| crystal | space group | system | theory | remark | result | experiment |
|---|---|---|---|---|---|---|
| Pt2NiCuAl6 | Cm | Mn substituting for Pt (next to 8 Al, 2 Cu and 1 Pt), 1 in 6 | PBEsol | - | density of states within about 0.4 eV of the Fermi level 0.306 states/eV per atom | - |
| Sc3CuZn3Si2 | P-62m | (10-10) surface, 5.5 Å film | r2SCAN+D3(BJ) | - | work function 3.53 eV | - |
| AgSnBi | I4mm | - | HSE06 | doubtful: it includes the strain energy of another functional's geometry | formation energy 0.10 eV/atom | - |
| LaNi2Ga | P63/mmc | (10-10) surface, 3.6 Å film | HSE06 | - | calculated band gap 0.00 eV | - |
| Au3Ag2In3 | C2/m | - | PBEsol | - | density of states within about 0.4 eV of the Fermi level 0.291 states/eV per atom | - |
| BaPb2F5I | P4/nmm | Bi_Pb (4-fold site), site fraction 1/8 | r²SCAN | - | calculated widest gap near the Fermi level 2.466 eV; calculated gap between filled and empty levels 0.408 eV | - |
| BaReF6 | R-3m | (11-20)-oriented surface, 7.5 Å thick film | HSE06 | - | surface energy 0.18 J/m2 | - |
| Mg3Y4Ru2 | P2/m | (110)-oriented surface, 3.4 Å thick film | SG4 | - | density of states within about 0.2 eV of the Fermi level 0.878 states/eV per atom | - |
| Rh3Cu | R-3m | (11-20)-oriented surface, 13.3 Å thick film | PBEsol | - | surface energy 2.66 J/m2 | - |
| La2Fe2GeSi | P4mm | Ga_Si, site fraction 1/4 | r2SCAN+SOC | - | substitution energy 0.99 eV | - |
| monoclinic Na3ScF6 | - | - | LDA | - | calculated band gap 6.64 eV | - |
| Pd2CuIn | I4/mmm | (100)-oriented surface, 10.1 Å thick film | PET-OMat-S (machine-learned potential) | - | surface energy 1.23 J/m2 | - |
| Y2Pd4ZnSi3 | P-4m2 | V_Pd[0] (site 1 of 3), 30 atoms per supercell | HSE06 | - | density of states within about 0.4 eV of the Fermi level 0.401 states/eV per atom | - |
| kagome KV3Sb5 | - | Ga_Sb (6-fold site), site fraction 1/15 | PBEsol | - | density of states within about 0.4 eV of the Fermi level 0.559 states/eV per atom | - |
| Hf2ZrSiC4 | P3m1 | (11-20) surface, 7.0 Å film | HSE06 | - | surface energy 1.74 J/m2 | - |
| Hf2PSe | R3m | - | r²SCAN | - | density of states within about 0.4 eV of the Fermi level 0.544 states/eV per atom | - |
| Mg2Hg4SeS5 | P1 | - | r²SCAN | - | hole mass (harmonic mean over directions) 0.277 m_e; shear modulus (Hill average) 15.99 GPa; Young's modulus (Hill average) 43.86 GPa; energy of mixing from MgHg2S3 and MgHg2Se3 in the Cm structure 5.383 meV/atom; Poisson's ratio (Hill average) 0.372; longitudinal speed of sound in a polycrystal 3.631 km/s | - |
| Ga2Al3AsSb4 | Cm | (010)-oriented surface, 6.4 Å thick film | r²SCAN | - | surface energy 0.66 J/m2 | - |
| MgSc2Au4In | R-3m | - | PBEsol | without LO-TO splitting | highest zone-center phonon frequency 263 cm-1 | - |
| perovskite LaTiO3 | Pnma | (100)-oriented surface, 8.4 Å thick film | PBEsol+DMFT | - | largest lasting moment of a d shell in the paramagnet 0.426 μB; largest instantaneous moment of a d shell 1.331 μB; mass enhancement of the quasiparticles 1.575 | - |
| TiNbRu2 | P4/mmm | Ti_Nb[0], 32-atom cell, μi = μi(pure element) | LDA | doubtful: it includes the strain energy of another functional's geometry | formation energy -1.10 eV | - |
| Ga7Te10 | R32 | Cl_Te (site 1 of 5), site fraction 1/20 | r²SCAN | - | lattice constant a 14.45 Å; lattice constant c 18.27 Å; mean distance from the doped site to its 3 nearest neighbours 2.862 Å; change in volume per atom -0.092 % | - |
| RbLi2SbBr6 | R-3 | Pb_Sb, site fraction 1/4 | HISS | - | calculated widest gap near the Fermi level 3.177 eV; net spin moment of the cell 1 μB; largest spin moment on one atom 0.202 μB | - |
| YSc2AlN4 | Cmmm | - | r²SCAN | - | calculated widest gap near the Fermi level 0.580 eV; calculated gap between filled and empty levels 0.580 eV | - |
| MoSSe | Pnnm | - | LDA | - | hole mass (harmonic mean over directions) 0.885 m_e | - |
| Cd4HgSeTe4 | Imm2 | (100)-oriented surface, 6.8 Å thick film | HSEsol | - | electron affinity 3.80 eV | - |
| NbW4Mo2 | Fmm2 | (010)-oriented surface, 8.9 Å thick film | PBEsol | - | surface energy 3.28 J/m2 | - |
| BaSnO3 | C2/c | - | rigid-ion Morse (force field) | - | volume 16.8 Å³/atom | BaSnO3 (Pm-3m): volume = 13.87 Å³/atom (diffraction) |
| Ca4N2BrI | R-3m | (11-20) surface, 7.4 Å film | r²SCAN | - | electron affinity 1.70 eV | - |
| YInSe2 | R3m | - | PBEsol | - | shear modulus (Hill average) 21.14 GPa; Young's modulus (Hill average) 54.19 GPa; elastic constant C11 66.31 GPa; elastic constant C12 23.93 GPa; elastic constant C13 27.93 GPa; elastic constant C33 83.05 GPa | - |
| ScZrCoGe2 | C2/m | - | r2SCAN+rVV10 | - | formation energy -0.79 eV/atom | - |
| LaRhSn3 | I4mm | (100)-oriented surface, 9.5 Å thick film | HISS+SOC | - | density of states within about 0.2 eV of the Fermi level 0.370 states/eV per atom | - |